GW (G0W0 from r²SCAN) run on Ba₂ErBiO₆ (space group C2/m), start: r²SCAN (remark: 4f levels left out) finished: calculated band-gap energy = 4.3 eV
r2SCAN meta-GGA run on Ca₇HgTa₃₂O₈₈ (space group P312) finished: calculated band-gap energy = 3.3 eV
HSE06 hybrid DFT run on SrWN₃ (space group P2₁/c) finished: calculated band-gap energy = 2.2 eV
r²SCAN+rVV10 run on NaScHfO₄ (space group Pmc2₁) finished: calculated band-gap energy = 4.7 eV
HSE06 hybrid DFT run on ZnGa4As4S (space group R3m) finished: calculated band-gap energy = 1.5 eV
r2SCAN meta-GGA run on Mg₂HgZnS₄ (space group I4̄2m) finished: calculated band-gap energy = 2.2 eV
r2SCAN meta-GGA run on La₇ScNb₂₄O₇₂ (space group P1), ISPIN = 1 finished: calculated band-gap energy = 2.6 eV
HSE06 hybrid DFT run on Bi₃InSe₆ (space group R3m) finished: calculated band-gap energy = 1.0 eV; vs expt.: Bi1.5In0.5Se3 (alloy, R-3m): band gap 0.6 eV (film, optical)
r2SCAN meta-GGA run on Sc₄NiZn (space group F4̄3m) finished: calculated band-gap energy = 0.0 eV
HSE06 hybrid DFT run on Pb₁₅Zr₁₆SnO₄₈ (space group Imm2) finished: calculated band-gap energy = 3.4 eV
HSE06 hybrid DFT run on La₁₀Se₁₉ (space group P4₂/n) finished: calculated band-gap energy = 1.1 eV
DD-r²SCANH with spin-orbit coupling run on Cd3SiO5 (space group P4/nmm) finished: calculated band-gap energy = 3.6 eV
HSE06 hybrid DFT run on NaAg₃TiTe₄ (space group P4̄3m) finished: calculated band-gap energy = 1.9 eV
r²SCANh run on Mg2Sn2(TeO4)(SO4)5 (space group P1) finished: calculated band-gap energy = 4.3 eV
HSE06 hybrid DFT run on Lu(SeO₃)Cl (space group Pnma) finished: calculated band-gap energy = 6.1 eV
r2SCAN meta-GGA run on Sr₂₄YIr₇O₄₈ (space group P1̄) finished: calculated band-gap energy = 0.0 eV